At the r²SCAN level, AlCo4Ga5Ir2 [I4/mmm] shows a total magnetic moment per atom of 0.18 μB/atom.

At the LDA level, AuNa3O [Pm-3m] shows a K_0 of 41 GPa.

At the PBEsol level, LiS2Sm [R-3m] ([0001]–[11-20] shear strain: +3.38%) (remark: without LO-TO splitting) shows a highest phonon wavenumber at q = 0 (without LO–TO splitting) of 272 1/cm.

According to r²SCAN, AlGa2PSb2 [P3m1] (+1% biaxial strain parallel to (10-10)) has a mean atomic volume of 26.5 Å³ per atom.

At the r²SCAN level, CsAlTe2 [C2/c] shows an average distance from Al to its 4 nearest neighbors of 2.629 Å.

At the optB88-vdW level, Cs2F6LiRh [P-3m1] shows a mean atomic volume of 17.0 Å³ per atom.

According to rVV10, 1T-SnSe2 [P-3m1] (+1.12% shear strain between [11-20] and [0001]) (remark: doubtful: it relaxed to a cell whose proportions differ from the given one's by over 8%) has a lowest Γ-point phonon frequency excluding acoustic modes (imaginary reported as negative) of 116.6 1/cm.

At the r²SCAN level, Ga2MgS3Se [P1] shows a hole effective mass (harmonic mean over directions) of 0.670 m_e.

According to PBEsol, HfSi2TaW2 [Fmm2] has a mean atomic volume of 15.4 Å³ per atom.

At the WC level, YCu2Zn3 [P6/mmm] shows an average DOS within approximately ±0.2 eV of the Fermi level of 0.473 states/eV per atom.

According to PBEsol, CuMgSi2Sr [I-4m2] has a second-order elastic constant C33 of 141.5 GPa, a second-order elastic constant C44 of 59.52 GPa, an orientationally averaged unscreened plasma frequency of 4.315 eV, an ab-plane unscreened plasma frequency of 4.517 eV, a c-axis Drude plasma frequency of 3.881 eV and a direction-averaged ρλ of 20.39 10⁻¹⁶ Ω m².

According to PBEsol, Cd3Pd3Zn2 [Immm] has a transverse elastic wave velocity in the polycrystal of 2.040 km s⁻¹ and a Θ_D (elastic) of 271.6 K.

According to PBEsol, SrAgZn2Al [Imm2] has a polycrystalline longitudinal sound velocity of 4.013 km s⁻¹, a transverse elastic wave velocity in the polycrystal of 2.011 km s⁻¹ and a Θ_D (elastic) of 245.3 K.

According to PBEsol, IrSbSe [Pmn21] has a Θ_D (elastic) of 321.5 K.

According to PBEsol, Cd2InNaSSe3 [Cm] has a ΔH_f of -0.68 eV atom⁻¹.

At the r²SCAN level, Ba3In2O6 [I4/mmm] (under uniaxial strain of +2% in the [110] direction, other dimensions fixed) shows a computed direct band gap of 1.800 eV.

According to r²SCAN, cassiterite (stannic oxide) (+1.5% biaxial strain parallel to (100)) (remark: without LO-TO splitting) has a highest phonon wavenumber at q = 0 (without LO–TO splitting) of 752 1/cm. Measurements on unstrained SnO2 (P42/mnm) find a highest zone-centre phonon of 781 cm⁻¹ (Raman).

According to PBEsol, CaO6PbTi2 [Amm2] has a G_H of 44.16 GPa, a Young's modulus (Voigt–Reuss–Hill average) of 112.0 GPa, a VRH Poisson's ratio of 0.268, a polycrystalline longitudinal sound velocity of 4.869 km s⁻¹ and a transverse elastic wave velocity in the polycrystal of 2.740 km s⁻¹.

At the r²SCAN level, Ba5MgS6 [C2/m] shows a hole effective mass (harmonic mean over directions) of 0.630 m_e.

At the HSEsol level, AgRu [Pmma] shows an average DOS within approximately ±0.2 eV of the Fermi level of 0.453 states/eV per atom and an average Fermi velocity of 5.392 10⁵ m/s.

According to HSE06+D3, ZnBr2 [P-3m1] has a computed direct band gap of 4.660 eV.

According to HSE06, BrCoO6Sr [P312] (remark: without LO-TO splitting) has a highest phonon wavenumber at q = 0 (without LO–TO splitting) of 734 1/cm.

At the LDA level, Ca2Se3Sr [P-3m1] shows a ΔH_f of -2.10 eV atom⁻¹.

At the PET-OMat-S (machine-learned potential) level, In2GaAl2Sb5 [Imm2] shows a mean atomic volume of 32.5 Å³ per atom.

According to PBEsol, RhV [Cmcm] has a mean atomic volume of 13.2 Å³ per atom. Measurements on RhV (P4/mmm) find a volume of 13.58 Å³/atom (diffraction).

At the PBEsol level, CdH5Rb3 [I4/mcm] shows a lowest Γ-point phonon frequency excluding acoustic modes (imaginary reported as negative) of 37.47 1/cm, an average electronic part of the relative permittivity of 3.236, a static refractive index n(0) averaged over directions of 1.799 and an extraordinary minus ordinary refractive index of 0.028.

According to r²SCAN+SOC, Pb2SiGe3 [Cm] has a mean atomic volume of 27.7 Å³ per atom.

According to MACE-MPA-0 (machine-learned potential), AlAsGa2N2 [P3m1] has a K_0 of 108 GPa.

According to HSE06+D3, LiYCl4 [C2/m] has a lattice parameter along the a axis of 13.70 Å, a b-axis length of 3.912 Å, a unit-cell parameter c of 6.602 Å, a density of 2.550 g cm⁻³, an average distance from each atom to its closest neighbor of 2.610 Å and a β angle of the conventional unit cell of 119.0 deg.

At the PBEsol level, I4InK3 [I4/mmm] (+3% strain applied along the [100] axis) shows a computed direct band gap of 2.112 eV.

According to PBEsol+D3(BJ), magnesium peroxide (MgO2) [Pa-3] (-1% biaxial strain parallel to (001)) has a total (electronic + ionic) dielectric constant of 6.3.

According to PBEsol, GeScTe [P4/nmm] (remark: without LO-TO splitting) has a highest phonon wavenumber at q = 0 (without LO–TO splitting) of 228 1/cm.